{"formula": "Re2V3B", "sg": "P4132", "xc": "PBE", "a [angstrom]": 6.776}
{"formula": "NbZrN2", "sg": "Imma", "case": "+1% uniaxial strain along [100]", "xc": "r2SCAN", "a [angstrom]": 6.431, "b-axis lattice constant [angstrom]": 8.984, "lattice parameter c [angstrom]": 6.325, "theoretical density [g cm⁻³]": 7.712, "nearest-neighbor distance averaged over all atoms [angstrom]": 2.244, "d_min(Nb–first shell) [angstrom]": 2.238}
{"formula": "PbSrHf2O6", "sg": "P4/mmm", "case": "at 12 GPa", "xc": "HSE06", "computed band gap [eV]": 4.8}
{"formula": "AlB5P6", "sg": "Cm", "case": "+0.8% uniaxial strain along [100]", "xc": "GFN1-xTB (tight binding)", "computed band gap [eV]": 1.6}
{"formula": "Ga6InSb7", "sg": "R3m", "xc": "PBE", "a [angstrom]": 4.443, "lattice parameter c [angstrom]": 76.08, "theoretical density [g cm⁻³]": 5.306, "nearest-neighbor distance averaged over all atoms [angstrom]": 2.702}
{"formula": "W3Mo5N8", "sg": "Cm", "xc": "PBE", "N(E) within ~0.4 eV of E_F [states/eV per atom]": 0.398}
{"formula": "Nb3Zr2N5", "sg": "R-3m", "case": "at 4.5 GPa", "xc": "PBE", "volume [Å3/atom]": 11}
{"formula": "Cu2NiPd2", "sg": "P4/mmm", "xc": "PBE", "volume [Å3/atom]": 13}
{"formula": "ZnCs3Cl5", "sg": "I4/mcm", "case": "+1.5% uniaxial strain along [110]", "xc": "PBEsol", "remark": "doubtful", "harmonic mean of the directional hole effective masses [mₑ]": 2.181}
{"formula": "NiI2", "sg": "C2/m", "case": "-2.4% uniaxial strain along [100]", "xc": "rVV10", "largest on-site spin moment [μ_B]": 1.247, "E(ε) − E(0) [meV per atom]": 3.365, "uniaxial stress σ (positive in tension) [GPa]": -1.530, "measured": "unstrained NiI2 (C2/m): ordered moment 1.6 μB (for Ni, 4.2 K)"}
{"formula": "MgCr2F10", "sg": "C2", "xc": "PBE+U", "ΔE_f [eV atom⁻¹]": -2.9}
{"formula": "ordered Hf0.5Ti0.5S3", "case": "freestanding sheet, -1% biaxial strain in its plane", "xc": "HSE06", "computed band gap [eV]": 1.4}
{"formula": "ordered Ba0.5Sr0.5HfO3", "sg": "P4/mmm", "case": "-0.8% uniaxial strain along [100]", "xc": "PBEsol", "volume [Å3/atom]": 14}
{"formula": "InAl2Ga3N3P3", "sg": "P31m", "case": "+3% biaxial strain in the (11-20) plane", "xc": "MS2", "E(ε) − E(0) [meV per atom]": 19.75, "⟨σ_∥⟩ (tension positive) [GPa]": 6.313}
{"formula": "B2 W0.5Mo0.5", "sg": "Pm-3m", "xc": "MACE-MPA-0 (machine-learned potential)", "ΔE_f [eV atom⁻¹]": 0.0}
{"formula": "GaI3O9", "sg": "P63", "xc": "PBEsol", "lowest zone-center optical phonon frequency (negative if imaginary) [1/cm]": 66.38, "⟨ε_∞⟩": 4.556, "orientationally averaged refractive index in the long-wavelength limit": 2.135, "Δn (n_e − n_o)": -0.091}
{"formula": "ordered NiSi0.25Ge0.75", "sg": "Pm", "xc": "PBE", "volume [Å3/atom]": 14}
{"formula": "ZnCuS2", "sg": "P3m1", "case": "+3% biaxial strain in the (0001) plane", "xc": "PET-MAD-S 1.6 (machine-learned potential)", "E(ε) − E(0) [meV per atom]": 12.64, "⟨σ_∥⟩ (tension positive) [GPa]": 3.494}
{"formula": "VTiSi4", "sg": "P21/m", "xc": "rSCAN", "N(E) within ~0.4 eV of E_F [states/eV per atom]": 0.450}
{"formula": "akimotoite (MgSiO3)", "xc": "HSE06@PBE", "computed band gap [eV]": 8.4, "measured": "MgSiO3 (enstatite, Pbca): band gap 8.8 eV (300 K, normal-incidence specular reflectance)"}
{"formula": "AlP", "sg": "P63/mmc", "xc": "r2SCAN", "computed lowest direct bandgap [eV]": 1.313, "measured": "AlP (F-43m): smallest direct gap 3.6 eV (298 K)"}
{"formula": "InB2N2As", "sg": "Cm", "xc": "PBEsol", "volume [Å3/atom]": 16}
{"formula": "CaLiBr3", "sg": "Pm-3m", "xc": "HSE06@PBE", "computed band gap [eV]": 4.0}
{"formula": "Al2NP", "sg": "R3m", "xc": "PBEsol", "computed band gap [eV]": 0.0}
{"formula": "NbHfS4", "case": "freestanding sheet, +2.4% uniaxial strain along a shortest lattice vector, other dimensions held", "xc": "PBE", "work function [eV]": 5.4}
{"formula": "GeSiCSn", "sg": "Pmm2", "xc": "MACE-MPA-0 (machine-learned potential)", "volume [Å3/atom]": 18}
{"formula": "wurtzite CdS", "xc": "PBEsol", "a [angstrom]": 4.130, "lattice parameter c [angstrom]": 6.721, "theoretical density [g cm⁻³]": 4.833, "nearest-neighbor distance averaged over all atoms [angstrom]": 2.525, "measured": "a = 4.13, c = 6.74 Å (wurtzite, 300 K), density 4.82 g/cm³ (greenockite, hexagonal)"}
{"formula": "CdBaS2", "sg": "R-3m", "case": "at 6 GPa", "xc": "PBE0@PBE", "computed band gap [eV]": 3.8}
{"formula": "NiCu3", "sg": "Fm-3m", "xc": "PBE", "lowest zone-center optical phonon frequency (negative if imaginary) [1/cm]": 174.4}
{"formula": "YF3", "sg": "R-3c", "xc": "RPBE", "remark": "doubtful", "volume [Å3/atom]": 21, "measured": "YF3 (Pnma): volume 11.95 Å³/atom (diffraction)"}
{"formula": "AlGa2AuP4", "sg": "Pm", "xc": "PBE", "N(E) within ~0.2 eV of E_F [states/eV per atom]": 0.317}
{"formula": "Bi4CoHf10Sb", "sg": "I422", "xc": "PBE", "volume [Å3/atom]": 22}